CdMg<sub>3</sub>Zn<sub>2</sub>O<sub>6</sub> in P1 / HSE06@PBE / calculated band gap 3.26 eV
AuGaAl in R-3m / DFT (PBEsol) / density of states N(E) averaged over approximately E<sub>F</sub> ± 0.2 eV 0.283 states/eV per atom
A15 Ti<sub>3</sub>Ir, neutral Ir<sub>Ti</sub>, cell size N<sub>atoms</sub> = 32 / r2SCAN meta-GGA / density of states N(E) averaged over approximately E<sub>F</sub> ± 0.4 eV 1.114 states/eV per atom
In<sub>2</sub>GaP<sub>3</sub> in Imm2, (100) surface plane, thickness t = 8.0 Å / DFT-LDA / calculated band gap 1.16 eV
GaAs in Cmc21, neutral As vacancy, under +1% of biaxial strain in the (10-10) plane, 32-atom cell / PBEsol+D3 / calculated ε(lowest unoccupied) − ε(highest occupied) 0.000 eV
Zr<sub>2</sub>CS MAX phase, N<sub>C</sub>, 1 out of 8 / DFT (PBEsol) / lattice parameter a 3.385 angstrom / unit-cell edge length c 12.08 angstrom / mean distance between the dopant and its 6 nearest neighbours 2.298 angstrom / atomic volume change ΔΩ/Ω<sub>0</sub> -0.418 %
PbSnSSe in R3m, (11-20) surface, 6.3 Å film / DFT (PBE) / calculated minimum vertical band gap 0.660 eV
L12 Ag3Au in Pm-3m / DFT (PBE) / calculated density 12.14 g/cc / mean NN distance 2.930 angstrom / lattice parameter a 4.144 angstrom / average distance between Au and its 12 nearest neighbours 2.930 angstrom / average distance between Ag and its 12 nearest neighbours 2.930 angstrom
TiO<sub>2</sub> in I4/m, Hf<sub>Ti</sub>, 1 out of 12 / GFN1-xTB (tight binding) / calculated largest E<sub>g</sub> near the Fermi energy 1.871 eV / calculated ε(lowest unoccupied) − ε(highest occupied) 1.871 eV [measured: undoped TiO2 (tetragonal): band gap 3.05 eV]
SnGe7 in Amm2, neutral Ge vacancy (site 5 of 5), 32-atom cell, Sn-rich / SevenNet-0 (machine-learned potential) / ΔE<sub>f</sub> 1.22 eV
CdHgSeTe in R3m, In<sub>Cd</sub>, 1 out of 7 / DFT (PBEsol) / lattice parameter a 4.493 angstrom / unit-cell edge length c 21.82 angstrom / mean distance between the dopant and its 4 nearest neighbours 2.754 angstrom / atomic volume change ΔΩ/Ω<sub>0</sub> 1.165 %
thortveitite-type In<sub>2</sub>Ge<sub>2</sub>O<sub>7</sub> in C2/m, (110) surface plane, thickness t = 16.0 Å / DFT (PBEsol) / conduction band minimum below the vacuum level 5.97 eV
ScGaAl2O6 in R3, neutral H interstitial, 40-atom cell / DFT (PBEsol) / total spin magnetic moment of the cell 1 μ_B / highest spin magnetic moment among all atomic sites 0.295 μ_B
InP, (110) surface plane, thickness t = 16.6 Å / DFT-LDA / conduction band minimum below the vacuum level 4.37 eV [measured: electron affinity 4.4 eV ((110) face, derived from the photoelectric threshold)]
rokühnite (H<sub>4</sub>FeO<sub>2</sub>Cl<sub>2</sub>) / DFT (PBE) / highest spin magnetic moment among all atomic sites 3.566 μ_B
Al<sub>2</sub>PAs in R3m, (11-20) surface plane, thickness t = 11.8 Å / rSCAN / conduction band minimum below the vacuum level 4.45 eV
hexagonal GaP / MACE-MPA-0 (machine-learned potential) / volume 21.0 Å^3/atom [measured: GaP (F-43m): volume 20.24 Å³/atom (diffraction)]
BiSc<sub>2</sub>N<sub>3</sub> in Immm, (010) surface plane, thickness t = 4.8 Å / DFT (PBE) / specific surface energy 0.31 J/m^2
SnGe<sub>4</sub>Si in P3m1, N<sub>Ge</sub> (site 7 of 8), 1 out of 24 / DFT (PBE) / lattice parameter a 4.120 angstrom / unit-cell edge length c 20.10 angstrom / mean distance between the dopant and its 4 nearest neighbours 2.143 angstrom / atomic volume change ΔΩ/Ω<sub>0</sub> -2.362 %
Al3Sn in I4/mmm, (100) surface, 10.6 Å film / revPBE+SOC (remark: doubtful: it includes the strain energy of another functional's geometry) / specific surface energy 0.42 J/m^2
Ta<sub>2</sub>CrWN<sub>4</sub> in Pm / DFT (PBE) (remark: doubtful: it includes the strain energy of another functional's geometry) / ΔH<sub>mix</sub> relative to TaWN<sub>2</sub> (P-6m2) and TaCrN<sub>2</sub> (P-6m2) -45.88 meV per atom
B3 BeS / GW (G0W0 from PBEsol) / calculated band gap 4.32 eV [measured: band gap 5.5 eV]
R-Nb2O5 in C2/m, (110) surface, 3.7 Å film / r2SCAN meta-GGA / specific surface energy 0.66 J/m^2
ScAu2 in I4/mmm / r2SCAN meta-GGA / density of states N(E) averaged over approximately E<sub>F</sub> ± 0.2 eV 0.343 states/eV per atom / average electron speed at the Fermi level 6.049 10⁵ m/s